## Ga2 S2 Se3 (space group Cm, monoclinic)
rev-vdW-DF2 results
mh* (harmonic average over directions): 0.340 mₑ

## S2 Sc3 Si1 (space group Immm, orthorhombic), +0.5% biaxial strain in the (001) plane
PET-OMat-S (machine-learned potential) results
strain energy per atom: 0.530 meV/atom
avg. in-plane stress (+ = tension): 0.894 GPa

## Cu1 Mn1 Na1 Se2 (space group Cm, monoclinic), +1.6% biaxial strain in the (001) plane
N12 results
largest single-site spin moment (m_max): 3.954 Bohr magnetons

## C1 O2 (space group R-3c, rhombohedral), at 4 GPa
r²SCAN+D3(BJ) results
remark: without LO-TO splitting
maximum zone-center phonon frequency (no LO-TO splitting): 2431 cm^-1
experimental value: C1 O2 (alpha-C1 O2 (cubic), Pa-3): highest zone-centre phonon = 2344 cm⁻¹ (film, 65 K, infrared transmission spectroscopy)

## LiMnSb (space group P4/nmm)
DFT (LDA) results
remark: not the ground state; doubtful: it includes the strain energy of another functional's geometry
ΔHf: 0.1 eV per atom

## Ni3Tl2Se2 (space group R-3m)
DFT (r2SCAN) results
crystal density: 9.567 g/cm3
average nearest-neighbor distance ⟨dNN⟩: 2.437 Å
a-axis length: 5.524 Å
c lattice constant: 14.64 Å
mean first-shell distance ⟨R⟩ for the Tl site: 2.989 Å

## Mn5Pb2Al (space group I4/mmm)
hybrid DFT (HSE06) results
remark: doubtful: it relaxed to a cell whose proportions differ from the given one's by over 8%
vt (polycrystal): 1.439 km s⁻¹
elastic Debye temperature θD: 176.8 K

## AlB2-type CrB2 (space group P6/mmm, hexagonal), +3% biaxial strain in the (0001) plane
DFT-PBEsol results
density of electronic states g(E) within roughly 0.2 eV on either side of the Fermi level: 0.842 states/eV per atom
average electron speed at the Fermi level: 2.772 10⁵ m/s
near-EF spin polarization: 35.96 %
largest single-site spin moment (m_max): 0.283 Bohr magnetons
strain energy per atom: 16.65 meV/atom
avg. in-plane stress (+ = tension): 14.39 GPa
experimental value: unstrained CrB2 (hexagonal C32 (AlB2-type), P6/mmm): ordered moment = 0.5 μB (single crystal, for Cr, neutron scattering)

## orthorhombic IrSi, +1.5% uniaxial strain along [010]
DFT (r2SCAN) results
a-axis length: 5.526 Å
length of lattice vector b: 3.318 Å
c lattice constant: 6.223 Å
crystal density: 12.82 g/cm3
average nearest-neighbor distance ⟨dNN⟩: 2.409 Å
shortest Ir–neighbor distance in the first coordination shell: 2.409 Å
experimental value: IrSi (Pnma): a = 5.546 Å (powder, on the paper's own axes); unstrained IrSi (Pnma): density = 13.1 g/cm³

## Ba1 O6 Pb1 Ti2 (space group Pmm2, orthorhombic)
MACE-MPA-0+D3(BJ) (machine-learned potential) results
remark: without LO-TO splitting
maximum zone-center phonon frequency (no LO-TO splitting): 765 cm^-1

## Ag1 Al1 S4 Si1 (space group I-4, tetragonal)
PET-OMAD-S (machine-learned potential) results
G_VRH: 15.91 GPa
isotropic Young's modulus in the Voigt–Reuss–Hill (VRH) scheme: 42.66 GPa
C11: 62.48 GPa
C12: 26.63 GPa
C13: 41.56 GPa
C33: 61.77 GPa

## O2 Zn1 (space group Pa-3, cubic), -1.5% uniaxial strain along [111]
PET-MAD-S 1.6+D3(BJ) (machine-learned potential) results
strain energy per atom: 1.197 meV/atom
uniaxial stress (tension positive): -2.605 GPa

## Co8 Fe2 Nb1 W1 (space group P-4m2, tetragonal), +2.25% biaxial strain in the (100) plane, other dimensions held
DFT-PBEsol results
average nearest-neighbor distance ⟨dNN⟩: 2.428 Å
shortest Co–neighbor distance in the first coordination shell: 2.258 Å
largest Co–ligand distance in the first coordination shell: 2.392 Å

## C6 Ge2 Pb3 Si5 (space group P3m1, trigonal)
r²SCAN-L results
density of electronic states g(E) within roughly 0.4 eV on either side of the Fermi level: 0.229 states/eV per atom

## Ag2O3 (space group Fdd2)
PET-OMat-S+D3(BJ) (machine-learned potential) results
mean atomic volume: 13 Å³ per atom
experimental value: volume = 12.36 Å³/atom (diffraction)

## F6 Mo1 V1 (space group R-3, rhombohedral)
WC results
largest single-site spin moment (m_max): 2.269 Bohr magnetons

## InAl5Sb6 (space group Pm), +1% biaxial strain in the (001) plane, other dimensions held
HSE06@PBE results
calculated minimum direct band gap: 1.661 eV

## Ba1 S1 (space group P6_3/mmc, hexagonal)
hybrid DFT (HSE06) results
calculated band gap Eg: 2.9 eV
experimental value: Ba1 S1 (Fm-3m): band gap = 3.78 eV

## K1 O1 S2 V2 (space group P4/mmm, tetragonal), +0.8% biaxial strain in the (001) plane
DFT-PBEsol results
a-axis length: 3.897 Å
c lattice constant: 6.860 Å
crystal density: 3.524 g/cm3
average nearest-neighbor distance ⟨dNN⟩: 2.361 Å
shortest K–neighbor distance in the first coordination shell: 3.332 Å
largest K–ligand distance in the first coordination shell: 3.945 Å

## C4 S6 (space group P2_1/c, monoclinic), -3% biaxial strain in the (010) plane, other dimensions held
DD-RSH-CAM results
calculated band gap Eg: 3.1 eV

## Cu2CdSiS3Se (space group Cm)
PBEsol0 results
calculated band gap Eg: 2.7 eV

## Ta5 Ti2 (space group I4/mmm, tetragonal), -1.2% biaxial strain in the (100) plane
DFT (r2SCAN) results
c lattice constant: 22.50 Å
crystal density: 13.41 g/cm3
average nearest-neighbor distance ⟨dNN⟩: 2.830 Å
shortest Ti–neighbor distance in the first coordination shell: 2.816 Å
largest Ti–ligand distance in the first coordination shell: 3.363 Å
strain perpendicular to the (100) plane: 1.476 %

## S1 Se1 Sn2 (space group P4/mmm, tetragonal)
DFT (r2SCAN) results
crystal density: 5.579 g/cm3
average nearest-neighbor distance ⟨dNN⟩: 2.960 Å
a-axis length: 4.185 Å
c lattice constant: 5.921 Å
average nearest-neighbor distance at the 6-coordinate Sn site: 2.960 Å

## Al1 As2 Ga1 In2 Sb2 (space group Cm, monoclinic), +0.8% uniaxial strain along [001]
DFT (r2SCAN) results
strain energy per atom: 0.445 meV/atom
uniaxial stress (tension positive): 0.640 GPa

## Ni1 Ta3 W2 (space group Cm, monoclinic)
r²SCAN+rVV10 results
density of electronic states g(E) within roughly 0.2 eV on either side of the Fermi level: 0.759 states/eV per atom

## alamosite (PbSiO3)
DFT (r2SCAN) results
remark: without LO-TO splitting
maximum zone-center phonon frequency (no LO-TO splitting): 1117 cm^-1

## IrAsTe (space group Pca21), -0.75% uniaxial strain along [010]
DFT-PBEsol results
optical absorption threshold at 10 per micron: 1.696 eV
589 nm reflectivity: 52.18 %
index of refraction at 589 nm: 5.833
optical extinction coefficient at a wavelength of 589 nm: 1.451
index of refraction at 193 nm: 1.433
optical extinction coefficient at a wavelength of 193 nm: 2.525

## Cr1 Mn2 Si1 (space group I4/mmm, tetragonal)
MGGAC results
density of electronic states g(E) within roughly 0.2 eV on either side of the Fermi level: 0.593 states/eV per atom
near-EF spin polarization: -20.18 %
largest single-site spin moment (m_max): 2.375 Bohr magnetons

## I3 Sn1 (space group R-3, rhombohedral)
GW (G0W0@r²SCAN) results
calculated band gap Eg: 3.6 eV

## Cd3 Hg1 S3 Se1 (space group Ima2, orthorhombic)
DFT-PBEsol results
ΔHf: -0.5 eV per atom

## RuCo8 (space group I4/mmm), on the lattice of RuIr8
DFT (r2SCAN) results
density of electronic states g(E) within roughly 0.2 eV on either side of the Fermi level: 0.859 states/eV per atom
near-EF spin polarization: -64.56 %
largest single-site spin moment (m_max): 2.098 Bohr magnetons

## Co2 Hf3 Ni2 Si5 (space group Pmm2, orthorhombic), at 12 GPa
DFT-PBEsol results
mean atomic volume: 14 Å³ per atom